Compound & Symmetry & Case & Functional & Result & experimental value \\
\hline
trigonal GaIn₂P₃ & P3m1 & - & LDA & cell parameter a 4.023 Å; c 9.874 Å & - \\
FeB-type TiSi & Pnma & Ge substituting for Si, 1 in 16 & GGA-PBEsol & cell parameter a 6.468 Å; b-axis length 3.625 Å; c 4.971 Å; average distance from the dopant site to its 9 nearest neighbors 2.589 Å; volumetric strain based on volume per atom 0.464 % & - \\
B-Ta₂O₅ & C2/c & - & r²SCAN & cell parameter a 12.85 Å; b-axis length 4.873 Å; c 5.542 Å & a = 12.785, b = 4.854, c = 5.528 Å (X-ray powder diffraction, on the paper's own axes) \\
tetragonal TiZrN₂ & P4/mmm & - & LDA & cell parameter a 3.090 Å; c 4.365 Å; calculated density 6.659 g/cc; average distance from each atom to its closest neighbor 2.183 Å; shortest nearest-neighbor distance 2.183 Å & - \\
triclinic SnSi₂Ge₃ & P1 & substitutional Ga on the Sn site (site 2 of 2), 1/4 substitution & GGA-PBEsol & cell parameter a 3.971 Å; b-axis length 7.057 Å; c 10.69 Å; average distance from the dopant site to its 4 nearest neighbors 2.436 Å; volumetric strain based on volume per atom -2.115 % & - \\
Ga2TeSe & R3m & Cl substituting for Se, under -1.2% of biaxial strain in the (0001) plane (on the ordered crystal's own axes), 1 in 7 & rev-vdW-DF2 & cell parameter a 3.913 Å; c 24.75 Å; average distance from the dopant site to its 3 nearest neighbors 2.619 Å; volumetric strain based on volume per atom -0.236 % & - \\
orthorhombic Pd₃Pt₃GeSi₂ & Amm2 & substitutional Cd on the Pd site (11-fold site), 16.7% Cd-doped & GGA-PBEsol & cell parameter a 3.449 Å; b-axis length 11.50 Å; c 6.675 Å; average distance from the dopant site to its 11 nearest neighbors 2.821 Å; volumetric strain based on volume per atom 1.782 % & - \\
FeSi-type RuGe & - & substitutional As on the Ge site, 1/16 substitution & GGA-PBEsol & cell parameter a 4.836 Å; average distance from the dopant site to its 13 nearest neighbors 2.794 Å; volumetric strain based on volume per atom 0.305 % & - \\
Ga3PAs2 & Cm & Ge substituting for P, 1 in 6 & GGA-PBE & cell parameter a 6.961 Å; b-axis length 12.03 Å; c 6.972 Å; average distance from the dopant site to its 4 nearest neighbors 2.444 Å; volumetric strain based on volume per atom 0.830 % & - \\
monoclinic MoWTaS₆ & Cm & - & r2SCAN+D3(BJ) & cell parameter a 16.80 Å; b-axis length 3.233 Å; c 6.338 Å; calculated density 6.599 g/cc; average distance from each atom to its closest neighbor 2.408 Å; conventional unit cell angle β 107.2 ° & - \\
quartz-type AlAsO₄ & - & - & GGA-PBE & cell parameter a 5.141 Å; c 11.47 Å; calculated density 3.149 g/cc; average distance from each atom to its closest neighbor 1.715 Å; average distance from As to its 4 nearest neighbors 1.706 Å & a = 5.04 Å (quartz type (C8)), density 3.32 g/cm³ (alarsite) \\
rhombohedral AlGaO₃ & R32 & substitutional Co on the Ga site, 12.5% Co-doped & GGA-PBEsol & cell parameter a 4.878 Å; c 13.20 Å; average distance from the dopant site to its 6 nearest neighbors 1.934 Å; volumetric strain based on volume per atom -0.921 % & - \\
tetragonal Cu₂S & I4₁/amd & +0.75% biaxial strain in the (001) plane & GGA-PBEsol & cell parameter a 6.906 Å; c 3.723 Å & - \\
InS & P-6m2 & - & PBE+D3(BJ) & cell parameter a 3.870 Å; c 16.00 Å; calculated density 4.699 g/cc; average distance from each atom to its closest neighbor 2.528 Å; mean interlayer distance 8.002 Å & InS (Pnnm): density 5.18 g/cm³ \\
rhombohedral NiMgO₂ & R3̄m & - & GGA-PBEsol & cell parameter a 2.982 Å; c 14.19 Å; calculated density 5.241 g/cc; average distance from each atom to its closest neighbor 2.089 Å; shortest nearest-neighbor distance 2.089 Å & - \\
orthorhombic Sn₈AuNi & C222 & - & LDA & cell parameter a 6.336 Å; b-axis length 11.34 Å; c 6.366 Å; calculated density 8.754 g/cc; average distance from each atom to its closest neighbor 2.687 Å; shortest nearest-neighbor distance 2.668 Å & - \\